Q: What does SevenNet-0 (machine-learned potential) give for AlRu3U2 [P6_3/mmc] (remark: doubtful: it relaxed to a cell whose proportions differ from the given one's by over 8%)?
A: The cell volume per atom is 18 Å3/atom.

Q: What does DFT-r2SCAN give for SrMg2Pt4Si4 [I-42m] (at 5 GPa)?
A: The cell volume per atom is 18 Å3/atom.

Task: estimate the DFT-PBEsol result for BiLuO4 [P2_1/c] (-0.5% uniaxial strain along [001]).
Answer: cell volume per atom 13 Å3/atom

Q: What does DFT-r2SCAN give for CuAuCl6 [R-3]?
A: The cell volume per atom is 22 Å3/atom.

Task: estimate the PET-MAD-S 1.6+D3(BJ) (machine-learned potential) result for ε-TeI4 (+1.5% uniaxial strain along [001]).
Answer: cell volume per atom 42 Å3/atom

Task: estimate the DFT-PBEsol result for Cd5SnSe3TeS2 [Cm].
Answer: cell volume per atom 23 Å3/atom

Task: estimate the DFT-r2SCAN result for ZnCd4SeTe4 [I-4m2].
Answer: cell volume per atom 33 Å3/atom

Experimentally, unstrained Nb5Si3 (I4/mcm) has a volume of 16.03 Å³/atom (diffraction).
Task: estimate the DFT-r2SCAN result for Nb5Si3 [I4/mcm] (-2.4% biaxial strain in the (110) plane).
Answer: cell volume per atom 16 Å3/atom

Experimentally, C20H20F6O4PS12 (P-1) at ambient pressure has a volume of 12.20 Å³/atom (293 K, diffraction).
Q: What does rVV10 give for C20H20F6O4PS12 [P-1] (at 6 GPa)?
A: The cell volume per atom is 10 Å3/atom.

Experiment gives Cu2CdGeS4 (Pmn21) a volume of 19.85 Å³/atom (diffraction).
Q: What does DFT-HSE06 give for Cu2CdGeS4 [Fmm2]?
A: The cell volume per atom is 20 Å3/atom.

Task: estimate the rev-vdW-DF2 result for PtHfSe4 [P-1].
Answer: cell volume per atom 24 Å3/atom

Measurements on unstrained MgSiO3 (Pbca) find a volume of 10.39 Å³/atom (diffraction).
Task: estimate the r²SCAN+D3(BJ) result for MgSiO3 [P2_1/c] (+3% biaxial strain in the (100) plane).
Answer: cell volume per atom 11 Å3/atom

Q: What does DFT-r2SCAN give for Cu5Ru3Nb8 [P4mm]?
A: The cell volume per atom is 15 Å3/atom.

Q: What does SevenNet-l3i5 (machine-learned potential) give for InY3N [Pm-3m]?
A: The cell volume per atom is 23 Å3/atom.

Q: What does MACE-MPA-0 (machine-learned potential) give for Fe3Cu2 [R-3m] (remark: not the ground state)?
A: The cell volume per atom is 12 Å3/atom.

Q: What does DFT-PBEsol give for Pt5PbP [P4/mmm] (+2.4% biaxial strain in the (110) plane)?
A: The cell volume per atom is 17 Å3/atom.

Task: estimate the optB88-vdW result for CuNiRu [Imm2].
Answer: cell volume per atom 12 Å3/atom

Q: What does MACE-MPA-0 (machine-learned potential) give for γ-AlTi [P4/mmm] (+1.5% uniaxial strain along [110])?
A: The cell volume per atom is 16 Å3/atom.

Q: What does optB88-vdW give for NaAg2PS4 [I-42m]?
A: The cell volume per atom is 23 Å3/atom.

Task: estimate the EAM (force field) result for PdCo2Fe [P4/mmm].
Answer: cell volume per atom 12 Å3/atom

Q: What does SevenNet-0 (machine-learned potential) give for Y2W [I4/mmm]?
A: The cell volume per atom is 27 Å3/atom.

Task: estimate the SevenNet-l3i5+D3(BJ) (machine-learned potential) result for ZnHg3S2Te2 [P3m1] (-2.4% biaxial strain in the (0001) plane).
Answer: cell volume per atom 28 Å3/atom

Task: estimate the HSE06+D3 result for Sn2H6Cl5SeTa [Cmc2_1].
Answer: cell volume per atom 23 Å3/atom

Task: estimate the PET-OMat-S (machine-learned potential) result for NiMnPd6S8 [P2/m].
Answer: cell volume per atom 17 Å3/atom